## BaNb₃O₆ (barium niobium oxide) [P6₃22]
r2SCAN results
V/N: 15 Å3/atom
expt.: BaNb3O6 (R3m): volume 13.19 Å³/atom (diffraction)

## Ge₂SSe [R-3m]
HSE06 results
V/N: 21 Å3/atom

## BeSeTeZn [R3m]
r2SCAN+rVV10 results
V/N: 22 Å3/atom

## intermetallic TiCuAu₃ [Cm]
r2SCAN results
V/N: 16 Å3/atom

## AgHgGaSe3 [C2221]
r2SCAN+rVV10 results
V/N: 25 Å3/atom

## tri-α-PbO2-type zinc tantalate
HSE06 results
V/N: 11 Å3/atom
expt.: volume 11.32 Å³/atom (diffraction)

## Ruddlesden–Popper Sr3Ti2O7 [I4/mmm]
r2SCAN results
V/N: 13 Å3/atom
expt.: volume 12.92 Å³/atom (diffraction)

## BaZrN2 [P4/nmm]
B3LYP results
V/N: 19 Å3/atom